cadmium carbonate (R32, rhombohedral) was studied in hybrid DFT (HSE06), where its calculated E_g (direct) equals 5.90 eV.
Zn4SbPI2 (I-4, tetragonal) was studied in HSEsol, where its calculated E_g (direct) equals 2.26 eV, its bandgap calculated with spin–orbit coupling (SOC) equals 2.04 eV, its mass density equals 5.01 g/cm^3 and its energy above the convex hull of competing phases equals 23 meV per atom.
Within DFT (r2SCAN), Na2Ba2Ir2O9 (C2/c, monoclinic) is found to have a calculated E_g (direct) of 0.68 eV.
Within DFT (r2SCAN), CsK3Au4 (Pmm2, orthorhombic) (spin-unpolarized) is found to have a calculated E_g (direct) of 0.24 eV.
K2Te (Fm-3m) was studied in hybrid DFT (HSE06), where its calculated E_g (direct) equals 2.96 eV, its mass density equals 2.48 g/cm^3 and its energy above the convex hull of competing phases equals -181 meV per atom. Measurements on it find a density of 2.52 g/cm³ (fluorite, pycnometric).
Within DFT (LDA), LiZn2AlTe4 (I-42m, tetragonal) is found to have a calculated E_g (direct) of 1.69 eV.
Within hybrid DFT (HSE06), Rb2KAlF6 (P-3m1, trigonal) is found to have a calculated E_g (direct) of 7.38 eV, a mass density of 2.73 g/cm^3 and an energy above the convex hull of competing phases of 52 meV per atom. In the lab, Rb2KAlF6 (elpasolite, Fm-3m) shows a density of 3.554 g/cm³ (single crystal, 293 K, X-ray density, single-crystal X-ray diffraction).
KMn2FeS4 (P2/c, monoclinic) was studied in DFT (r2SCAN), where its calculated E_g (direct) equals 1.33 eV.
RbCuO (I4/mmm, tetragonal) was studied in hybrid DFT (HSE06), where its calculated E_g (direct) equals 2.75 eV.
RbCaHfF7 (Cmcm, orthorhombic) was studied in hybrid DFT (HSE06), where its calculated E_g (direct) equals 8.98 eV.
Rb4Cr3O11 (Cm) was studied in DFT (r2SCAN), where its calculated E_g (direct) equals 2.08 eV.
Within hybrid DFT (HSE06), B2 cesium iodide is found to have a calculated E_g (direct) of 4.81 eV, a bandgap calculated with spin–orbit coupling (SOC) of 4.46 eV, a mass density of 4.30 g/cm^3 and an energy above the convex hull of competing phases of 27 meV per atom. Experimentally, it has a band gap of 6.2 eV, a band gap of 6.2 eV and a density of 4.51 g/cm³ (298 K, unactivated).